DFT results

Ti4C3 in C2/m | DFT-PBEsol | bulk modulus: 206 GPa
Ba2Pb(AsO4)2 in R-3m | DFT-PBEsol | bulk modulus: 81 GPa
laitakarite (Bi4Se3) in R-3m | r2SCAN+rVV10 | bulk modulus: 38 GPa
Sc4SiS2 in R-3m | r2SCAN+rVV10 | bulk modulus: 80 GPa
MnFeAl in P63/mmc | DFT-r2SCAN | bulk modulus: 136 GPa
SrCuBi in P63/mmc | r2SCAN+rVV10 | bulk modulus: 49 GPa
(NH4)2NaInF6 in Fm-3m | DFT-r2SCAN | bulk modulus: 51 GPa
GaV3O8 in Cm | r2SCAN+U | bulk modulus: 149 GPa
cubic tantalum(IV) carbide | DFT-r2SCAN | bulk modulus: 341 GPa; vs observed: bulk modulus = 344 GPa (room-temperature experiment of Brown et al. 1966)
MnNi5 in C2/m | DFT-r2SCAN | bulk modulus: 186 GPa
HgNb15N16 in Fmm2 | DFT-r2SCAN | bulk modulus: 307 GPa
TiAg20Au15 in Pmm2 | DFT-r2SCAN | bulk modulus: 123 GPa
V5Al4 in I4/mmm | DFT-r2SCAN | bulk modulus: 130 GPa
SbAsTe3 in C2/m | r2SCAN+rVV10 | bulk modulus: 25 GPa
Co7Al3 in C2/m | DFT-r2SCAN | bulk modulus: 178 GPa
CsCl-type LiPd | DFT-PBEsol | bulk modulus: 86 GPa
HfTi3C4 in Pm-3m | DFT-r2SCAN | bulk modulus: 253 GPa
Mn6Zn2CN in P4/mmm | DFT-r2SCAN | bulk modulus: 118 GPa
BaAuGa2Ge in I4mm | DFT-r2SCAN | bulk modulus: 63 GPa
TmMn6Ga2Sn4 in P6/mmm | DFT-r2SCAN | bulk modulus: 68 GPa
ZnZrN2 in I41/amd | r2SCAN+rVV10 | bulk modulus: 188 GPa
Cu2CdSnS4 in I-4 | r2SCAN+rVV10 | bulk modulus: 75 GPa
ErMn2O5 in Pbam | DFT-r2SCAN | bulk modulus: 186 GPa
LiCaP in Pnma | DFT-r2SCAN | bulk modulus: 51 GPa
Mo4(P4O13)(PO4)(P2O7) in P-1 | r2SCAN+U | bulk modulus: 90 GPa
TlSn2Te3 in Immm | DFT-r2SCAN | bulk modulus: 38 GPa
Na3AuO in Pm-3m | DFT-r2SCAN | bulk modulus: 36 GPa
Hf6NiSb2 in P-62m | DFT-PBEsol | bulk modulus: 135 GPa
Ca2Zn3Ge in Pmc21 | r2SCAN+rVV10 | bulk modulus: 58 GPa
Nb2Cr2C3 in R-3m | r2SCAN+rVV10 | bulk modulus: 194 GPa
Mg4AuHg3 in P4/mmm | DFT-r2SCAN | bulk modulus: 63 GPa
BaMn2O3 in Immm | DFT-PBEsol | bulk modulus: 115 GPa